Calculations on a neutral Nb monovacancy (VNb) in NbMo2CN2 (P-6m2, No. 187) (supercell of 24 atoms) with PBE yield a DOS near EF (about ±0.4 eV) of 0.305 states/eV per atom.

Calculations on MgZn2O3 (Imm2, No. 44) (+1% biaxial epitaxial strain on (100), i.e. {110} referred to the cubic parent cell) with WC yield a computed width of the largest electronic gap close to EF of 1.290 eV and a computed energy gap between occupied and unoccupied states of 1.290 eV. Experimentally, MgZn2O3 (alloy, P63mc) has a band gap of 3.99 eV (film, optical transmission).

Calculations on In3NPAs (P3m1, No. 156) with PBE yield a DOS near EF (about ±0.2 eV) of 0.116 states/eV per atom.

With PW91, we obtain for ZrWGa6 (C2/m, No. 12) (remark: doubtful: it includes the strain energy of another functional's geometry) an E_form of -0.17 eV per atom.

Calculations on the (110) surface of Ni2GeSi (Pmm2) (4.5 Å film) with PBEsol yield a DOS near EF (about ±0.2 eV) of 0.407 states/eV per atom.

Calculations on Se2SiO6 (P21/c, No. 14) with PBEsol (remark: doubtful: it includes the strain energy of another functional's geometry) yield an E_form of -1.42 eV per atom.

Calculations on a neutral Si interstitial in Ge2Si (P3m1) (36-atom cell, Si-rich) with SCAN (remark: doubtful: it includes the strain energy of another functional's geometry) yield a defect formation energy of 3.72 eV.

With PBE, we obtain for neutral Mg on the Zn site (MgZn) (site 1 of 3) in ordered Mg0.5Zn0.5O (P3m1, No. 156) (supercell of 36 atoms) an average displacement of first-nearest-neighbor atoms away from the defect site of -0.021 Å and a displacement d_max of the most displaced host atom of 0.049 Å.